Calculated properties

Measurements on BP (F-43m) find a band gap of 2.0 eV (300 K). We ran B3LYP on zinc-blende BP (F-43m) and found that its calculated bandgap is 2.77 eV.
When Si (Fd-3m) is measured, the volume is 20.02 Å³/atom (diffraction). We ran DFT (r2SCAN) on elemental silicon-I and found that its V/N is 20.2 A^3/atom.
We ran PET-OMat-S (machine-learned potential) on iron palladium (R-3m, no. 166) and found that its C44 is 60.33 GPa, its νH is 0.327, its longitudinal sound speed in the polycrystalline material is 4.984 km s⁻¹, its transverse acoustic velocity vT in polycrystalline form is 2.528 km s⁻¹ and its Debye temperature (elastic) is 351.0 K.
When neutral V_Ti (site 2 of 2) in N4Ti3W (P-3m1, no. 164) (32-atom cell) is calculated with DFT (r2SCAN), the D(E) averaged from about 0.4 eV below to about 0.4 eV above EF is 0.386 states/eV per atom.
We ran DFT-PBEsol on a neutral Zr-on-Ti antisite (site 1 of 2) in Zr3Ti4N7 (C2/m) (42-atom cell, from the pure elements) and found that its energy of formation is 0.01 eV.
We ran RPBE on lithium metagermanate(100) (Cmc2_1, no. 36) (14.4 Å film) and found that its E_vac − E_CBM is 2.15 eV.
When Ge_Ga in AsGa4N3 (P-43m, no. 215) (1 in 16) is calculated with DFT-PBE (remark: doubtful), the M_tot per cell is 0.059 μ_B and the largest local spin magnetic moment μ_spin is 0.001 μ_B.
When PbTe (Fm-3m) is measured, the band gap is 0.32 eV (298 K). We ran PBE0@PBE on altaite (lead monotelluride) and found that its calculated bandgap is 1.59 eV.
We ran DFT-PBEsol on ordered PdGe0.5Si0.5(110) (P4/mmm, no. 123) (4.3 Å film) (remark: doubtful) and found that its D(E) averaged from about 0.2 eV below to about 0.2 eV above EF is 0.435 states/eV per atom.
We ran DFT-PBE on thortveitite-type magnesium diarsenate(110) (5.1 Å film) and found that its E_vac − E_CBM is 4.24 eV.
When manganese(II) chromite (F-43m, no. 216) is calculated with PW91+U, the largest local spin magnetic moment μ_spin is 4.537 μ_B.
We ran PBE+D3(BJ) on a sheet of TaMoSe4 (Cm) (2 layers) and found that its vacuum work function is 5.44 eV.
When neutral V_Ge (site 1 of 2) in GeN4Si2 (Pm, no. 6) (42-atom cell) is calculated with RPBE+D3 (remark: doubtful: the moment doesn't fit the electron count, so bands are partly filled on this k-mesh), the M_tot per cell is 3.84 μ_B and the largest local spin magnetic moment μ_spin is 0.726 μ_B.
When Al2PbSi4SnY4 (P-1, no. 2) is calculated with AM05, the D(E) averaged from about 0.4 eV below to about 0.4 eV above EF is 0.416 states/eV per atom and the Y2AlSnSi2–Y2AlPbSi2 mixing energy (C2/m endmembers as reference) is 2.367 meV per atom.
We ran PET-MAD-S 1.6 (machine-learned potential) on Au2Cu3PdSn6 (R3, no. 146) and found that its K0 is 85 GPa.
We ran DFT (LDA) on AgAlSSe (Cc, no. 9) and found that its calculated bandgap is 1.33 eV.
We ran PET-OMat-S (machine-learned potential) on a sheet of Ge2S5SbSc (P3m1, no. 156) (1 layer) (remark: doubtful: it includes the strain energy of another functional's geometry) and found that its formation energy per atom is -0.66 eV atom⁻¹.
When a sheet of ordered InSe0.5S0.5 (R3m, no. 160) (4 layers) is calculated with HSE06@PBE, the calculated bandgap is 1.28 eV.
When neutral V_C in anti-CdI2-type ditantalum carbide (27-atom cell) is calculated with optB88-vdW, the D(E) averaged from about 0.4 eV below to about 0.4 eV above EF is 0.406 states/eV per atom.
When the (001) surface of SnGeO4 (P21/c) (10.2 Å film) is calculated with DFT-PBEsol, the E_vac − E_VBM is 7.34 eV.
When bulk GaAs (F-43m) is measured, the band gap is 1.43 eV (bulk). When the (110) surface of zinc-blende GaAs (F-43m) (16.3 Å film) is calculated with HSE06@PBE, the calculated Eg (direct) is 1.294 eV.
When Cs2NaS4Ta (Fddd, no. 70) is calculated with MACE-MPA-0 (machine-learned potential), the highest Γ-point phonon frequency of the simulation cell is 418.4 1/cm.
When a sheet of HgPbTe2 (R3m, no. 160) (2 layers) is calculated with PBE+D3(BJ), the electron effective mass is 0.06 m_0.
When S_F in Ca3F8Pb (Pm-3m, no. 221) (1 in 16) is calculated with PBEsol+D3(BJ), the calculated largest spacing between adjacent energy levels near the Fermi level is 3.735 eV and the calculated energy separation between the highest filled and lowest empty states is 0.417 eV.